First-principles data

Ba$_{2}$ZnS$_{3}$ (space group Pnma) by HSE06 → computed band gap 2.94 eV; vs experimental value: band gap 3.18 eV (powder, optical absorption spectrum)
Sc$_{2}$Ir$_{3}$AuZn$_{2}$ (space group P4/mmm), no spin by r2SCAN → computed band gap 0.00 eV